With DFT (LDA), we obtain for HfMn2 (P6_3/mmc, #194) an enthalpy of formation of -0.31 eV per atom. Measurements on it find a formation enthalpy of -61 kJ/mol, or -0.21 eV per atom (give or take 0.021, by direct synthesis calorimetry).
Calculations on TiMo2TaTe8 (Pmm2) with rev-vdW-DF2 yield a mean atomic volume of 26.2 Å3/atom.
Calculations on TaNb2N3 (Cmcm, #63) (Cmcm order with 56% unlike pairs) with DFT-PBE yield a mean atomic volume of 10.7 Å3/atom.
With DFT-PBEsol, we obtain for Cs2LiIrC6N6 (Fm-3m, #225) (+3.6% biaxial strain in the (001) plane, other dimensions held) (remark: doubtful) a directionally averaged hole effective mass (harmonic mean) of 2.385 m₀.